| formula | symmetry | case | method | remark | result | expt. |
|---|---|---|---|---|---|---|
| pyrite-type RuSe<sub>2</sub> | - | - | GGA-PBE | - | wavenumber of the lowest-lying optical phonon at the Brillouin zone centre (negative if imaginary) 127.5 1/cm | - |
| double perovskite Ba<sub>2</sub>ZnOsO<sub>6</sub> | - | - | PET-OMat-S (machine-learned potential) | - | mean atomic volume 13.8 Å^3/atom | - |
| LiS | P-62m | - | HSE06@PBE | - | calculated band gap 1.08 eV | - |
| Co<sub>3</sub>In<sub>2</sub>S<sub>2</sub> | R-3m | sheared by +2.25% between the [0001] and [11-20] axes | rSCAN | - | electronic density of states near the Fermi level (within about 0.2 eV) 0.644 states/eV per atom | - |
| C40 MoSi<sub>2</sub> | - | +2.4% uniaxial strain parallel to [1-100] | GGA-PBEsol | without LO-TO splitting | ω<sub>max</sub>(Γ) 418 1/cm | unstrained MoSi2 (I4/mmm): highest zone-centre phonon 440 cm⁻¹ (Raman scattering) |
| Ni4N | P-43m | +2% biaxial strain in the (001) plane | GGA-PBEsol | - | mean atomic volume 10.3 Å^3/atom | - |
| NbAs | P-6m2 | - | WC | doubtful: it includes the strain energy of another functional's geometry | formation enthalpy -0.72 eV per atom | - |
| LuVAg | Fmm2 | keeping the LuVCd lattice | GGA-PBE | - | electronic density of states near the Fermi level (within about 0.4 eV) 0.955 states/eV per atom; maximum site-projected spin moment 2.494 μ_B | - |
| ZrO<sub>2</sub> | Pbcn | - | DFT-LDA | doubtful: it includes the strain energy of another functional's geometry | formation enthalpy -3.85 eV per atom | ZrO2 (α, P21/c): formation enthalpy -1094 kJ/mol, or -3.7799 eV/atom (298 K) |
| MgMnS<sub>2</sub> | P-4m2 | - | TPSS | - | magnetic moment 0.00 μB/atom | - |
| TlGa3AlP5 | R3m | - | GGA-PBEsol | - | hole eff. mass (directional harmonic avg.) 0.215 m_e | - |
| W2IrPt | Pmm2 | -2.25% biaxial strain in the (100) plane, other dimensions held | WC | - | calculated band gap 0.00 eV | - |
| TiO<sub>2</sub>(B) | C2/m | at a pressure of 2 GPa | GGA-PBE | - | length of lattice vector a 12.23 angstrom; lattice parameter b 3.744 angstrom; length of lattice vector c 6.598 angstrom; ρ<sub>calc</sub> 3.674 g/cm3; average nearest-neighbor distance 1.856 angstrom; shortest O–neighbor distance in the first coordination shell 1.769 angstrom | TiO2 (C2/m): a = 12.179, b = 3.741, c = 6.525 Å (powder, diffraction, on the paper's own axes); TiO2 (TiO2(B), monoclinic, C2/m) at ambient pressure: density 3.73 g/cm³ |
| NaMn<sub>2</sub>InTe<sub>4</sub> | I-42m | - | MACE-MPA-0 (machine-learned potential) | - | wavenumber of the lowest-lying optical phonon at the Brillouin zone centre (negative if imaginary) 43.73 1/cm | - |
| HfPtSe<sub>4</sub> | C2/m | - | r2SCAN+D3(BJ) | - | mean atomic volume 23.7 Å^3/atom | - |
| VFeCoNi | Pmmm | - | SevenNet-0 (machine-learned potential) | - | wavenumber of the lowest-lying optical phonon at the Brillouin zone centre (negative if imaginary) 34.02 1/cm | - |
| rock-salt GaN | Fm-3m | - | SevenNet-l3i5 (machine-learned potential) | - | polycrystalline longitudinal sound velocity 6.946 km/s; polycrystalline transverse sound velocity 3.760 km/s; Debye temperature from elastic constants 584.5 K | GaN (P63mc): transverse speed of sound 4.444 km/s (single crystal, average of measured single-crystal elastic constants), Debye temperature 600 K (298 K); GaN (wurtzite, P63mc): longitudinal speed of sound 8 km/s |
| In<sub>2</sub>GaAlO<sub>6</sub> | P-6m2 | biaxially strained by -4.5% in the (0001) plane | MS2 | - | calculated band gap 2.12 eV | - |
| Zr<sub>2</sub>SeS | Imm2 | - | GGA-PBEsol | - | electronic density of states near the Fermi level (within about 0.2 eV) 0.103 states/eV per atom | - |
| CdZnS2 | R3m | -2.4% uniaxial strain along [0001], other dimensions held | PET-OMat-S (machine-learned potential) | - | ΔE vs. the undeformed cell 4.779 meV per atom; uniaxial tensile stress (negative in compression) -2.774 GPa | - |
| BaCdF<sub>2</sub>Cl<sub>2</sub> | R-3m | - | HSE06@PBE | - | calculated minimum vertical band gap 5.409 eV | - |
| Hf2InC MAX phase | P63/mmc | - | GGA-PBE | - | mean atomic volume 17.8 Å^3/atom | - |
| GeSi<sub>2</sub>N<sub>4</sub> | Pm | biaxially strained by +1% in the (100) plane | r²SCAN | - | calculated minimum vertical band gap 4.101 eV | - |
| La<sub>4</sub>CuGaO<sub>8</sub> | C2/m | - | GGA-PBEsol | - | length of lattice vector a 12.49 angstrom; lattice parameter b 5.385 angstrom; length of lattice vector c 5.724 angstrom; ρ<sub>calc</sub> 7.044 g/cm3; average nearest-neighbor distance 2.123 angstrom; lattice parameter β (conventional cell) 90.66 degrees | - |
| WSeTe | P6<sub>3</sub>mc | - | PBE+D3(BJ) | - | static relative permittivity 15.8 | - |
| LiCuV₃O₇ | P2₁/m | - | PBE+U | - | magnetic moment 0.25 μB/atom | - |
| marcasite-type RuAs<sub>2</sub> | - | +1.5% uniaxial strain parallel to [010] | GGA-PBEsol | - | electron effective mass 0.75 m_e | - |
| Pb<sub>2</sub>ZrSnO<sub>6</sub> | P4mm | - | DFT-LDA | - | mean atomic volume 13.6 Å^3/atom | - |
| ScTiH<sub>4</sub> | R-3m | - | GGA-PBEsol | - | mean atomic volume 7.8 Å^3/atom | - |
| MnI<sub>2</sub> | - | atomically thin sheet | SevenNet-l3i5 (machine-learned potential) | - | average two-dimensional elastic modulus E<sub>2D</sub> 15.47 N/m | - |
| Fe<sub>3</sub>Co<sub>2</sub>Pt | P4/mmm | biaxially strained by -1.5% in the (001) plane | MACE-MPA-0 (machine-learned potential) | - | mean atomic volume 12.5 Å^3/atom | - |
| NaYBi<sub>6</sub> | P4/mmm | - | PET-OMAD-S (machine-learned potential) | without LO-TO splitting | ω<sub>max</sub>(Γ) 136 1/cm | - |